DFT results

## Mg$_{2}$AlNbO$_{6}$ (R3)
DFT (LDA) results
lattice parameter a: 5.008 angstrom
c-axis length: 13.68 angstrom

## CaFe2PAs (I4mm), (100) surface, 7.8 Å film
DFT (r2SCAN) results
remark: doubtful: it includes the strain energy of another functional's geometry
γ$_{surf}$: 1.79 J/m²

## CoCuSbAs (P3m1), (11-20) surface, 7.6 Å film
DFT-PBEsol results
average nearest-neighbor distance ⟨d$_{NN}$⟩: 2.364 angstrom
slab thickness between the outermost nuclei: 6.413 angstrom
shortest interatomic contact: 2.260 angstrom

## Ge$_{2}$SSe (P2$_{1}$/m), freestanding sheet, 2 monolayers
HSE06@PBE results
theoretical E$_{g}$ (direct): 1.986 eV
experimental value: bulk Ge2SSe (alloy, Pnma): smallest direct gap 1.38 eV (polarised absorption and photoreflectance)

## Cd2SeS (Pmn21), (100) surface, 4.3 Å film
HSE06@PBE results
ionisation energy: 6.47 eV

## rock-salt TiC (Fm-3m)
DFT-PBE results
lattice parameter a: 4.334 angstrom
experimental value: a = 4.327 Å (fcc, X-ray diffraction)

## Hg3O2Cl2 (P21/c), (001) surface, 16.0 Å film
DFT-PBE results
remark: doubtful: the cells may differ in a second way, such as a distortion that only some of them made, so their differences needn't come from the stated change
theoretical band gap: 1.57 eV

## Co$_{2}$FeSi(110) surface (Fm$\bar{3}$m), 3.9-Å-thick slab
DFT-PBEsol results
work function Φ: 4.87 eV

## NiPtGeSi(100) surface (Pmn2$_{1}$), 5.3-Å-thick slab
DFT-PBE results
electronic DOS in a window of about ±0.2 eV centered on the Fermi energy: 0.509 states/eV per atom

## 2H-AlN, neutral native N interstitial, cell size N$_{atoms}$ = 48
DFT (r2SCAN) results
total magnetic moment per cell: 1 μ_B
highest spin moment of any atom: 0.299 μ_B

## ZnSnBr6, Al substituting for Sn in a sheet, 1 in 4
DFT-PBE results
substitutional energy: -0.25 eV

## In5P3As2 (R3m), (11-20) surface, 8.4 Å film
rev-vdW-DF2 results
ionisation energy: 5.24 eV